First-principles data

LDA predicts that Bi3Mg4Ba2As (space group Cm) (remark: doubtful) has an average electron effective mass of 0.31 m0.
r2SCAN predicts that zinc blende aluminum phosphide (under biaxial strain of -0.5% in the (001) plane) has an average electron effective mass of 0.32 m0.
PBEsol predicts that pyrite iron disulfide (under 5 GPa) (remark: doubtful: the gap is so narrow that the bands may be inverted) has an average electron effective mass of 0.33 m0.
AM05+SOC gives ordered Al0.25In0.75N (space group P-43m) an average electron effective mass of 0.08 m0.
WC gives Al3PAs2 (space group P3m1) (under biaxial strain of +2% in the (10-10) plane) an average electron effective mass of 0.33 m0.
LDA gives chalcopyrite LiGaTe2 (space group I-42d) an average electron effective mass of 0.47 m0.
SCAN predicts that delafossite silver indium oxide (space group R-3m) (+1% (0001) biaxial strain, out-of-plane dimension fixed) has an average electron effective mass of 0.31 m0.
SCAN predicts that HfSiC2 (space group R3m) (+2.4% (0001) biaxial strain, out-of-plane dimension fixed) (remark: doubtful) has an average electron effective mass of 0.69 m0.
PBE predicts that antifluorite lithium selenide has an average electron effective mass of 0.37 m0.
PBE+D3(BJ) predicts that 1T-tin disulfide (under biaxial strain of -1% in the (0001) plane) has an average electron effective mass of 0.38 m0.
PBEsol predicts that YLiS2 (space group R-3m) (in the unit cell of LiYSe2) has an average electron effective mass of 0.54 m0.
PBEsol gives B2AsSb (space group R3m) (uniaxial strain ∥ [0001]: +1.5%) an average electron effective mass of 0.30 m0.
PBEsol gives Al2InSb2As (space group I-4m2) an average electron effective mass of 0.04 m0.
PBEsol gives CuAu-type In0.5Ga0.5P (+2% (001) biaxial strain, out-of-plane dimension fixed) an average electron effective mass of 0.06 m0. As measured, In0.5Ga0.5P (alloy, F-43m) has an electron mass of 0.092 m_e (film, optically detected cyclotron resonance).
GLLB-SC gives HfPtSi (space group F-43m) (+2.4% biaxial strain in the (001) plane, other dimensions held) (remark: doubtful) an average electron effective mass of 0.94 m0.
r2SCAN+rVV10 predicts that ordered ZnSe0.5Te0.5 (space group P-4m2) (uniaxial strain ∥ [001]: +2%) has an average electron effective mass of 0.12 m0.
LDA predicts that NbNaN2 (space group R-3m) has an average electron effective mass of 0.61 m0.
PBEsol+D3 predicts that PbCd2S3 (space group I-4m2) has an average electron effective mass of 0.28 m0.
LDA gives ordered Ga0.25Al0.75Sb0.5As0.5 (space group P-4m2) an average electron effective mass of 0.07 m0.
PBEsol gives ordered CaTe0.75Se0.25 (space group Pm-3m) an average electron effective mass of 0.33 m0.
PBEsol gives 2H-zinc sulfide (under biaxial strain of +1% in the (0001) plane) an average electron effective mass of 0.17 m0. When unstrained ZnS (P63mc) is measured, the electron mass is 0.28 m_e (experimental value quoted from Madelung's 1992 compilation).
GLLB-SC gives ZnBeS2 (space group P3m1) an average electron effective mass of 0.53 m0.
PBE+D2 gives 3C-silicon carbide (space group F-43m) (under +3.6% shear between [001] and [110]) (remark: doubtful) an average electron effective mass of 0.29 m0. In the lab, unstrained SiC (zincblende, F-43m) shows an electron mass of 0.31 m_e.
PBE predicts that InI (space group Cmcm) has an average electron effective mass of 0.23 m0.
PBEsol gives ordered In0.5Al0.5N (space group Pmc2_1) (in the unit cell of GaAlN2) an average electron effective mass of 0.24 m0.
PBEsol predicts that c-boron nitride (+2% (111) biaxial strain, out-of-plane dimension fixed) has an average electron effective mass of 0.38 m0.
r2SCAN gives ordered LiI0.875Cl0.125 (space group Fm-3m) an average electron effective mass of 0.44 m0.
LDA predicts that T2-Al2MgC2 (space group P-3m1) has an average electron effective mass of 0.36 m0.
PBE+SOC predicts that B3 beryllium telluride (uniaxial strain ∥ [111]: +0.5%) has an average electron effective mass of 0.36 m0.
PBEsol+D3(BJ) predicts that cubic barium fluoride has an average electron effective mass of 0.48 m0.
GLLB-SC gives calcite-type indium borate (space group R-3c) an average electron effective mass of 0.46 m0.
r2SCAN predicts that InAlO3 (space group R3m) (+1.2% biaxial strain in the (0001) plane) has an average electron effective mass of 0.28 m0.